{"formula": "MgCd₂F₆", "sg": "No. 162", "xc": "rMS-RPBEl", "theoretical minimum direct band gap [eV]": 4.299}
{"formula": "lithium tetraiodoaluminate (LiAlI₄)", "sg": "No. 82", "case": "-1.5% biaxial strain in the (100) plane", "xc": "r2SCAN+D3(BJ)-ATM", "theoretical minimum direct band gap [eV]": 4.187}
{"formula": "Na2CaHfTe4", "sg": "P2/m", "case": "at 8 GPa", "xc": "revM11", "theoretical minimum direct band gap [eV]": 4.799}
{"formula": "KAlSiO₄", "sg": "No. 82", "case": "+3.6% biaxial strain in the (110) plane", "xc": "HLE17", "theoretical minimum direct band gap [eV]": 5.932}
{"formula": "BeScAlSe4", "sg": "I-4", "xc": "DD-r2SCANH", "theoretical minimum direct band gap [eV]": 3.749}
{"formula": "HfSeH₂", "sg": "No. 166", "case": "-2% biaxial strain in the (0001) plane", "xc": "DD-r2SCANH", "theoretical minimum direct band gap [eV]": 1.701}
{"formula": "NaCl-type magnesium selenide", "xc": "EV93", "theoretical minimum direct band gap [eV]": 3.108, "lab value": "MgSe (zinc blende, F-43m): band gap = 4.05 eV (300 K)"}
{"formula": "ordered In₀.₅Al₀.₅As₀.₅Sb₀.₅", "sg": "No. 17", "xc": "DFT-PBEsol", "theoretical minimum direct band gap [eV]": 0.150}
{"formula": "Sc₂Se₂Te", "sg": "No. 71", "case": "+1% biaxial strain in the (100) plane", "xc": "HSE12", "theoretical minimum direct band gap [eV]": 2.431}
{"formula": "Rb4OBrI", "sg": "I4mm", "case": "on the lattice of K4OBrI", "xc": "r2SCAN+D3(BJ)-ATM", "theoretical minimum direct band gap [eV]": 1.173}
{"formula": "ordered In₀.₆Al₀.₄P₀.₈Sb₀.₂", "sg": "No. 44", "xc": "DSH+SOC", "theoretical minimum direct band gap [eV]": 1.209}
{"formula": "SrScCuTe₃", "sg": "No. 63", "xc": "hybrid DFT (HSE06)", "theoretical minimum direct band gap [eV]": 1.251}
{"formula": "vacancy-ordered double perovskite cesium hexabromoplatinate", "xc": "RS-DDH", "theoretical minimum direct band gap [eV]": 3.180, "lab value": "optical gap = 1.88 eV (powder)"}
{"formula": "chalcostibite copper antimony disulfide", "case": "-1.5% biaxial strain in the (001) plane, other dimensions held", "xc": "DFT-PBEsol", "theoretical minimum direct band gap [eV]": 1.063, "lab value": "unstrained CuSbS2 (Pnma): smallest direct gap = 1.45 eV (powder, diffuse reflectance)"}
{"formula": "ScAlCO", "sg": "P63mc", "case": "+0.8% uniaxial strain along [1-100]", "xc": "WC", "theoretical minimum direct band gap [eV]": 2.226}
{"formula": "LaIn₂O₄I", "sg": "No. 123", "xc": "hybrid DFT (HSE06)", "theoretical minimum direct band gap [eV]": 1.167, "directionally averaged hole effective mass (harmonic mean) [mₑ]": 0.716}